DFT results

We ran r2SCAN on tetragonal Ba4PBiS in I4mm, tetragonal (at 1 GPa) and found that its calculated lowest direct bandgap is 0.898 eV.
We ran WC on orthorhombic NaTi2O4 in Imm2, orthorhombic and found that its electronic density of states near the Fermi level (within about 0.2 eV) is 0.173 states/eV per atom and its relative total energy (Pnma phase taken as zero) is 103.5 meV/atom.
We ran PBEsol on tetragonal GaVO4 in I4_1/a, tetragonal (remark: doubtful) and found that its hole conductivity effective mass (directional harmonic mean) is 3.060 m_e.
We ran rVV10 on monoclinic C9H4IN3S2 in P2_1/c, monoclinic (remark: doubtful: it relaxed to a cell whose proportions differ from the given one's by over 8%) and found that its formation energy is 0.1 eV/atom.
We ran r2SCAN+SOC on Sc2TaC2 in C2/c (-3% biaxial strain in the (001) plane, other dimensions held) and found that its calculated electronic band gap is 0.0 eV.
We ran HSE06+D3 on monoclinic C2As2F12N2Te4 in P2_1/c, monoclinic (at 0.5 GPa) (remark: doubtful) and found that its effective mass of electrons is 2.89 m_e.
When tetragonal Pb4SnS3Se2 in I4/mmm, tetragonal is calculated with WC (remark: doubtful: it includes the strain energy of another functional's geometry), the formation energy is -0.6 eV/atom.
We ran HSE06 on rhombohedral BaGa2In2O7 in R32, rhombohedral and found that its formation energy is -1.8 eV/atom.
We ran PBEsol on tetragonal La2NiCu in P4/mmm, tetragonal and found that its formation energy is -0.1 eV/atom.
We ran HSEsol on CdI2-type VTe2 and found that its maximum atom-resolved spin moment is 1.792 Bohr magnetons.
We ran LMBJ on orthorhombic ordered NaIn0.5Ga0.5Se2 in Amm2, orthorhombic and found that its calculated lowest direct bandgap is 2.295 eV.
When rhombohedral CdSnF6 in R-3, rhombohedral is calculated with optB86b-vdW (remark: doubtful: it includes the strain energy of another functional's geometry), the formation energy is -2.5 eV/atom.
We ran PET-OMat-S (machine-learned potential) on tetragonal Lu2IrCo in P4/mmm, tetragonal and found that its bulk elastic modulus is 122 GPa.
When tetragonal BaCa2GaO4F in I4/mcm, tetragonal (-3% biaxial strain in the (001) plane) is calculated with PBEsol, the volume per atom is 13 Å^3/atom.
We ran PBEsol on Mg14Si5O24 in Pbam (+2% biaxial strain in the (001) plane, other dimensions held) and found that its lowest ω_opt(Γ) (< 0 if imaginary) is 101.0 1/cm.
When monoclinic Cr8Al in C2/m, monoclinic is calculated with r2SCAN, the electronic density of states near the Fermi level (within about 0.2 eV) is 0.684 states/eV per atom.
We ran PBEsol on tetragonal ordered Hg0.5Cd0.5S0.75Te0.25 in P4mm, tetragonal and found that its electronic density of states near the Fermi level (within about 0.2 eV) is 0.178 states/eV per atom.
We ran HSE06 on Pb3O4 in Pbam (+1% biaxial strain in the (001) plane, other dimensions held) and found that its calculated electronic band gap is 2.1 eV. As measured, unstrained Pb3O4 (red lead, P42/mbc) has a band gap of 2.25 eV.
We ran PBEsol on tetragonal KAgGaBO4 in I-4, tetragonal and found that its formation energy is -1.7 eV/atom.
When trigonal Ru2IrO6 in P-3m1, trigonal is calculated with PBEsol+U, the electronic density of states near the Fermi level (within about 0.2 eV) is 0.356 states/eV per atom.
When orthorhombic SnO in Pca2_1, orthorhombic is calculated with r2SCAN+rVV10, the volume per atom is 19 Å^3/atom. Experimentally, SnO (P4/nmm) has a volume of 18.13 Å³/atom (296 K, diffraction).
When tetragonal HfPd2In in P4/mmm, tetragonal (+1.6% biaxial strain in the (001) plane, other dimensions held) is calculated with r2SCAN+SOC, the electronic density of states near the Fermi level (within about 0.2 eV) is 0.477 states/eV per atom, the avg. Fermi velocity v_F is 4.178 10⁵ m/s, the strain energy is 8.543 meV/atom and the half-trace of the in-plane stress tensor (compression negative) is 4.518 GPa.
When Pb4Sb2S in I4/mmm is calculated with PBEsol, the volume per atom is 32 Å^3/atom.
We ran PBEsol on orthorhombic ordered Sn0.25Ge0.75S0.25Te0.25Se0.5 in Amm2, orthorhombic (remark: doubtful: the cells may differ in a second way, such as a distortion that only some of them made, so their differences needn't come from the stated change) and found that its calculated electronic band gap is 0.0 eV.